Computed values

formula; symmetry; system; method; remark; atomic volume [Å³ per atom]; measured
AlB2-type YB2; P6/mmm; -; PBEsol; -; 11.8; volume = 11.98 Å³/atom (diffraction)
TiTaNbN3; Pmm2, no. 25; +1% uniaxial strain along [001]; PBEsol; -; 10.3; -
Tb2Mn12Si7; P-6; -; PBE; -; 13.8; -
SiSn; P-3m1; -; MACE-MPA-0 (machine-learned potential); -; 27.3; -
In4PAs3; Cm; -; PBE; -; 28.8; -
Nb3Cr3C4; P4mm, no. 99; at 2.5 GPa; PBEsol; doubtful; 11.0; -
Al5As4Sb; I-4m2, no. 119; -1% biaxial strain in the (001) plane; PET-MAD-S 1.6 (machine-learned potential); -; 23.9; -
GeSi5; Imm2, no. 44; at 6 GPa; PET-OMat-S (machine-learned potential); -; 19.6; -